Calculated properties

We ran SevenNet-0+D3(BJ) (machine-learned potential) on C10H7F2N3O (space group P-1) and found that its average volume per atom is 10.2 Å³/atom. Measurements on C10H7F2N3O (P-1) find a volume of 10.66 Å³/atom (294 K, diffraction). When NbCo4Al3 (space group I4/mmm) is calculated with SevenNet-l3i5 (machine-learned potential), the average volume per atom is 12.5 Å³/atom. When ordered SnS1.5Se0.5 (space group Cm) is calculated with r2SCAN+D3(BJ), the average volume per atom is 23.8 Å³/atom. We ran PET-OMAD-S (machine-learned potential) on ordered Ta0.5Nb0.5N (space group Pmma) and found that its average volume per atom is 10.4 Å³/atom. When Cd4Pd2GaAl (space group P-6m2) (-1.2% biaxial strain in the (0001) plane) is calculated with r2SCAN-L, the average volume per atom is 18.5 Å³/atom. We ran revTPSS on MoSi (space group P213) and found that its average volume per atom is 14.2 Å³/atom. We ran r2SCAN+rVV10 on Mg (space group I4/mmm) and found that its average volume per atom is 22.3 Å³/atom. Experimentally, Mg (P63/mmc) has a volume of 23.79 Å³/atom (diffraction). When Cu4Hg2SiGeS4Se4 (space group P1) (at 8 GPa) is calculated with HSE06, the average volume per atom is 19.4 Å³/atom. We ran EAM (force field) on FeCoAl2 (space group P4/mmm) and found that its average volume per atom is 13.2 Å³/atom. We ran rev-vdW-DF2 on Cu5PdNi2 (space group I4/mmm) and found that its average volume per atom is 11.9 Å³/atom. When AgCuAl2S4 (space group I-42m) (at 20 GPa) is calculated with PBEsol, the average volume per atom is 16.4 Å³/atom. When Co4PtNi (space group P-6m2) is calculated with MS-B86bl, the average volume per atom is 11.6 Å³/atom. We ran PBEsol on InAsO4 (space group C2221) (remark: doubtful: it relaxed to a cell whose proportions differ from the given one's by over 8%) and found that its average volume per atom is 14.8 Å³/atom. We ran PET-MAD-S 1.6 (machine-learned potential) on AlTa2W8 (space group C2/m) and found that its average volume per atom is 16.2 Å³/atom. When Au5Ag (space group P-62m) is calculated with r2SCAN, the average volume per atom is 17.8 Å³/atom. When Sn3SeTe2 (space group P-3m1) (-1% uniaxial strain along [0001]) is calculated with WC, the average volume per atom is 29.2 Å³/atom.